GGA-PBE gives the (100) surface of SrNi₂Ge₂ (#139) (4.2 Å thick film) a mean distance to the nearest neighbour of 2.456 Å, a distance between the film's outermost nuclei of 2.472 Å and a shortest distance between two atoms of 2.346 Å.
GGA-PBEsol gives L12 Fe₃Ge a volume of 11.6 Å³/atom. In the lab, Fe3Ge (P63/mmc) shows a volume of 12.21 Å³/atom (diffraction).
GGA-PBE predicts that a neutral In-on-Sc antisite defect (site 1 of 4) in YSc₄InN₆ (#5) (36-atom supercell, referenced to the pure elements) has a formation energy of 4.57 eV.
r²SCAN gives the (112̄0) surface of MgGeN₂ (#156) (9.6 Å thick film) a calculated smallest direct gap of 1.188 eV. Experiment gives MgGeN2 (Pna21) a band gap of 4.28 eV (film, optical transmittance).
HSE gives TiSiCSn (#156) a largest spin moment on one atom of 1.424 μB.
PBE+D3(BJ) predicts that a 2D slab of TiPI (#156) (N = 4 layers) has a mean distance to the nearest neighbour of 2.560 Å, a height between the outermost atoms of 21.22 Å and a mean spacing of the layers of 6.034 Å.
GGA-PBE predicts that the (111) surface of Ir₂P (#225) (19.4 Å thick film) has a surface energy of 1.83 J/m2.
GGA-PBE gives a neutral vacant B site (site 2 of 2) in AlBN₂ (#8) (-0.5% biaxial strain in the (001) plane of the ordered structure, 32-atom supercell, referenced to the pure elements) a formation energy of 7.67 eV.